crystal  symmetry  system  method  result  lab value
T′-La$_2$CuO$_4$  -  hydrogen substitutional on oxygen (6-fold site), 1 in 20  r²SCAN  a-axis length 4.004 Å; c-axis lattice parameter 12.58 Å; avg. dopant–NN distance (2 neighbors) 1.891 Å; atomic volume change ΔΩ/Ω$_0$ 0.258 %  -
Au5In  P4/mmm  Ni substituting for Au (next to 9 Au and 1 In), 1 in 20  r²SCAN  a-axis length 3.597 Å; c-axis lattice parameter 8.440 Å; avg. dopant–NN distance (10 neighbors) 2.804 Å; atomic volume change ΔΩ/Ω$_0$ -1.417 %  -
Ba$_5$Sr$_2$Ca$_5$  C2/m  -  r²SCAN  a-axis length 14.20 Å; lattice parameter b 6.737 Å; c-axis lattice parameter 14.14 Å  -
NbMo3  P4/mmm  Ti substituting for Nb, 1 in 8  r²SCAN  a-axis length 4.498 Å; c-axis lattice parameter 3.179 Å; avg. dopant–NN distance (8 neighbors) 2.751 Å; atomic volume change ΔΩ/Ω$_0$ -0.422 %  -
TaRu$_3$  P6$_3$/mmc  -  r²SCAN  a-axis length 5.555 Å; c-axis lattice parameter 4.348 Å; density ρ 13.84 g/cm³; ⟨d$_{NN}$⟩ 2.701 Å; smallest interatomic separation 2.700 Å  -
TiAuAl2  P4/mmm  -  r²SCAN  a-axis length 4.050 Å; c-axis lattice parameter 3.828 Å; density ρ 7.901 g/cm³; ⟨d$_{NN}$⟩ 2.786 Å; mean interatomic distance between aluminum and its 12 nearest neighbouring atoms 2.812 Å  -
Y$_4$PtIn$_3$  P4/mmm  -  r²SCAN  a-axis length 3.515 Å; c-axis lattice parameter 16.35 Å; density ρ 7.358 g/cm³; ⟨d$_{NN}$⟩ 3.171 Å; smallest interatomic separation 3.001 Å  -
Sc$_3$NiZn$_2$  P2/m  -  r²SCAN  a-axis length 4.655 Å; lattice parameter b 3.258 Å; c-axis lattice parameter 7.284 Å; density ρ 5.144 g/cm³; ⟨d$_{NN}$⟩ 2.774 Å; mean interatomic distance between scandium and its 14 nearest neighbouring atoms 3.021 Å  -
Ni$_6$AuIn$_3$Sn$_2$  Pmm2  silicon substitutional on tin (site 1 of 2), 1 in 4  r²SCAN  a-axis length 4.255 Å; lattice parameter b 5.168 Å; c-axis lattice parameter 8.975 Å; avg. dopant–NN distance (6 neighbors) 2.464 Å; atomic volume change ΔΩ/Ω$_0$ -2.164 %  -
AlBNP  Pmc2$_1$  germanium substitutional on boron, 1 in 8  r²SCAN  a-axis length 3.239 Å; lattice parameter b 5.810 Å; c-axis lattice parameter 5.075 Å; avg. dopant–NN distance (2 neighbors) 1.934 Å; atomic volume change ΔΩ/Ω$_0$ 3.150 %  -
AuPO4  I-4  -  HSE  a-axis length 5.918 Å; c-axis lattice parameter 4.341 Å; density ρ 6.378 g/cm³; ⟨d$_{NN}$⟩ 1.612 Å; mean interatomic distance between phosphorus and its 4 nearest neighbouring atoms 1.539 Å  -
ZrNi$_3$Si$_2$  P6/mmm  titanium substitutional on zirconium, 1 in 6  r²SCAN  a-axis length 4.950 Å; c-axis lattice parameter 3.618 Å; avg. dopant–NN distance (18 neighbors) 2.981 Å; atomic volume change ΔΩ/Ω$_0$ -0.762 %  -
BaYBSe$_4$  P2$_1$/m  chlorine substitutional on selenium (site 1 of 3), 1 in 16  HSE  a-axis length 6.554 Å; lattice parameter b 6.681 Å; c-axis lattice parameter 8.611 Å; average distance from the dopant atom to the nearest neighboring atom 2.744 Å; atomic volume change ΔΩ/Ω$_0$ 0.605 %  -
Zr$_2$NiGeSi  C2/m  -  r²SCAN  a-axis length 9.887 Å; lattice parameter b 3.905 Å; c-axis lattice parameter 9.617 Å; density ρ 6.927 g/cm³; ⟨d$_{NN}$⟩ 2.499 Å; lattice angle β of the conventional cell 118.0 degrees  -
VCoPt$_{14}$  P4/mmm  -  r²SCAN  a-axis length 5.497 Å; c-axis lattice parameter 7.914 Å  -
TaW  P4/nmm  scandium substitutional on tantalum, 1 in 16  r²SCAN  a-axis length 3.209 Å; c-axis lattice parameter 6.572 Å; avg. dopant–NN distance (14 neighbors) 3.018 Å; atomic volume change ΔΩ/Ω$_0$ 0.583 %  -
Au$_7$Al$_5$  C2/m  mercury substitutional on aluminum (12-fold site), 1 in 15  r²SCAN  a-axis length 13.26 Å; lattice parameter b 3.380 Å; c-axis lattice parameter 10.80 Å; avg. dopant–NN distance (12 neighbors) 2.999 Å; atomic volume change ΔΩ/Ω$_0$ 2.022 %  -
trigonal KNaCd₂Sb₂  #164  -  r²SCAN  a-axis length 4.831 Å; c-axis lattice parameter 8.983 Å  -
YFeIrSi$_2$  I$\bar{4}$m2  -  r²SCAN  a-axis length 4.019 Å; c-axis lattice parameter 9.690 Å; density ρ 8.342 g/cm³; ⟨d$_{NN}$⟩ 2.483 Å; smallest interatomic separation 2.329 Å  -
cristobalite-like GeSe$_2$  I$\bar{4}$2d  -  GGA-PBEsol  a-axis length 5.777 Å; c-axis lattice parameter 9.624 Å  a = 5.731, c = 9.691 Å (powder X-ray diffraction)
Mg$_2$Cd$_2$STe$_3$  C2  selenium substitutional on tellurium (site 2 of 2), 1 in 12  HSE  a-axis length 14.05 Å; lattice parameter b 6.294 Å; c-axis lattice parameter 6.298 Å; avg. dopant–NN distance (4 neighbors) 2.679 Å; atomic volume change ΔΩ/Ω$_0$ -1.347 %  -
Mg$_2$Hf$_2$Ti  I4/mmm  -  r²SCAN  a-axis length 3.021 Å; c-axis lattice parameter 23.26 Å  -
Sc5Ga2Te  Fmmm  Al substituting for Ga, 1 in 8  GGA-PBEsol  a-axis length 10.48 Å; lattice parameter b 10.42 Å; c-axis lattice parameter 12.16 Å; avg. dopant–NN distance (9 neighbors) 2.837 Å; atomic volume change ΔΩ/Ω$_0$ 0.224 %  -
Sb$_3$O$_4$Cl  P2/c  -  HSE  a-axis length 9.751 Å; lattice parameter b 5.403 Å; c-axis lattice parameter 5.665 Å  -